When rutile NiF2 [P42/mnm] is calculated with DFT (PBEsol), the maximum spin magnetic moment on a single atom is 1.614 μB. Measurements on it find an ordered moment of 1.96 μB (rutile with small orthorhombic distortion below TN, single crystal, for Ni, 10 K, high-energy nonresonant magnetic x-ray diffraction). When SrLi2Ni [Cmcm] (in the SrLi2Pd lattice) is calculated with hybrid DFT (HSE06), the N(E) within ~0.2 eV of EF is 0.343 states/eV per atom, the Hill-averaged shear modulus GH is 12.71 GPa, the isotropic Young's modulus in the Voigt–Reuss–Hill (VRH) scheme is 31.42 GPa, the ν_VRH is 0.236, the longitudinal sound velocity vl (polycrystalline) is 3.646 km s⁻¹ and the vt (polycrystal) is 2.142 km s⁻¹. When Nb8Pd [Fmmm] is calculated with GFN1-xTB (tight binding), the atomic volume is 18 Å^3/atom. We ran r2SCAN+D3(BJ) on ordered Hf0.75Zr0.25S2 [P2/m] and found that its atomic volume is 23 Å^3/atom. When InGaS3 [P63/mmc] is calculated with DFT (r2SCAN), the atomic volume is 21 Å^3/atom. We ran hybrid DFT (HSE06) on Au3Ag4Cu2Sn3 [P3m1] and found that its N(E) within ~0.4 eV of EF is 0.254 states/eV per atom. We ran SevenNet-0 (machine-learned potential) on LaYCN2O2 [P3m1] and found that its C44 is 13.48 GPa, its ν_VRH is 0.393, its longitudinal sound velocity vl (polycrystalline) is 5.574 km s⁻¹, its vt (polycrystal) is 2.342 km s⁻¹ and its θD^el is 316.0 K. We ran r2SCAN+D3(BJ) on PF3 [Ama2] (at 8 GPa) and found that its atomic volume is 12 Å^3/atom. We ran DFT (r2SCAN) on Fe3In [P63/mmc] (++− spin pattern) (remark: doubtful) and found that its energy relative to the FM-initialized state is 363.9 meV per Fe atom. When NiCoPd3Al [P-6m2] is calculated with DFT (PBEsol), the ρ is 9.711 g/cm3, the mean NN distance is 2.476 Å, the a-axis lattice constant is 4.189 Å, the lattice parameter c is 5.218 Å and the ⟨d⟩ from the Co site to its 11 NNs is 2.636 Å. When ZnMnGe [P4/nmm] is calculated with DFT (PBEsol) (remark: not the ground state), the bulk modulus K is 121 GPa. When Re4S2Se5Te [P3m1] is calculated with rev-vdW-DF2, the calculated bandgap energy is 0.0 eV. When Ge6H12N3OP [R3m] is calculated with r2SCAN+D3(BJ), the hole eff. mass (directional harmonic avg.) is 4.085 m_0. We ran GW (G0W0 from r2SCAN) on Cs2InBiI6 [Fm-3m] (under biaxial strain of +3% in the (111) plane) and found that its calculated direct band gap is 1.446 eV. We ran DFT (r2SCAN) on D03 Fe3Si (+2.4% strain along [001], no Poisson relaxation) and found that its N(E) within ~0.2 eV of EF is 0.690 states/eV per atom, its ⟨vF⟩ is 4.241 10⁵ m/s, its spin polarization around the Fermi energy is -49.88 % and its maximum spin magnetic moment on a single atom is 2.739 μB. Experiment gives unstrained Fe3Si (Cu2MnAl type, Fm-3m) an ordered moment of 2.15 μB (for Fe, Fe II site). We ran r2SCAN+D3(BJ) on C14H4Te12 [P-1] and found that its ρ is 4.519 g/cm3, its mean NN distance is 1.576 Å, its a-axis lattice constant is 6.876 Å, its b lattice parameter is 6.912 Å, its lattice parameter c is 14.03 Å and its ⟨d⟩ from the Te site to its 2 NNs is 2.107 Å. We ran DFT (r2SCAN) on Pd6BiAs [R-3m] ([0001] axis strained uniaxially by -0.75%) and found that its N(E) within ~0.2 eV of EF is 0.593 states/eV per atom, its energy relative to the unstrained structure is 0.467 meV atom⁻¹ and its applied uniaxial stress (σ > 0 for tension) is -1.314 GPa. When In3GaP3Sb [Cm] is calculated with hybrid DFT (HSE06), the calculated bandgap energy is 0.3 eV. We ran DFT (r2SCAN) on In3Al3N2As4 [P3m1] and found that its ρ is 4.970 g/cm3, its mean NN distance is 2.297 Å, its a-axis lattice constant is 3.865 Å, its lattice parameter c is 19.45 Å and its ⟨d⟩ from the N site to its 4 NNs is 2.211 Å. We ran rSCAN on MoReIrGe [F-43m] and found that its atomic volume is 15 Å^3/atom. When MnFe2SiGe [Pmm2] is calculated with HSEsol, the N(E) within ~0.4 eV of EF is 0.359 states/eV per atom, the spin polarization around the Fermi energy is -28.37 % and the maximum spin magnetic moment on a single atom is 3.855 μB. When K2PdHg2Cl8 [C2/m] (under biaxial strain of +3% in the (100) plane) is calculated with CHGNet 0.3.0+D3(BJ) (machine-learned potential) (remark: doubtful: it relaxed to a cell whose proportions differ from the given one's by over 8%), the atomic volume is 27 Å^3/atom. When Sr2CoN2O8 [C2/m] (at 4 GPa) is calculated with HLE16, the maximum spin magnetic moment on a single atom is 2.522 μB. We ran MACE-MPA-0 (machine-learned potential) on Au3InSn2 [P6/mmm] (remark: doubtful: it relaxed to a cell whose proportions differ from the given one's by over 8%) and found that its E_f is 0.0 eV atom⁻¹. We ran DFT (PBEsol) on AgCd [Pm-3m] (+0.75% biaxial strain in the (001) plane) (remark: without LO-TO splitting) and found that its highest optical phonon frequency at Γ is 138 1/cm. We ran hybrid DFT (HSE06) on Li3AuS2 [R32] and found that its average electron effective mass is 0.58 m_0. We ran RPA@r2SCAN on Li2SrCrO4 [I-42m] and found that its E_f is -2.4 eV atom⁻¹. We ran WC on Cd4Zn2Se5Te [P3m1] (remark: doubtful: it includes the strain energy of another functional's geometry) and found that its E_f is -0.5 eV atom⁻¹. We ran PET-OMat-S (machine-learned potential) on Nb3WC2N2 [P3m1] and found that its Hill-averaged shear modulus GH is 155.5 GPa, its isotropic Young's modulus in the Voigt–Reuss–Hill (VRH) scheme is 400.6 GPa, its C11 is 528.5 GPa, its C12 is 214.9 GPa, its C13 is 198.8 GPa and its C33 is 550.2 GPa. When W2RuCo5 [Amm2] ([010] axis strained uniaxially by -1.5%) is calculated with DFT (r2SCAN), the longest W bond length in the first coordination shell is 2.643 Å and the average Poisson strain is 0.400 %. When AgCuMgSiS4 [I-4] is calculated with PET-OMAD-S+D3(BJ) (machine-learned potential), the bulk modulus K is 81 GPa. When ordered Hf0.75Zr0.25O2 [Pmmm] is calculated with MACE-MPA-0 (machine-learned potential), the E_f is -3.6 eV atom⁻¹.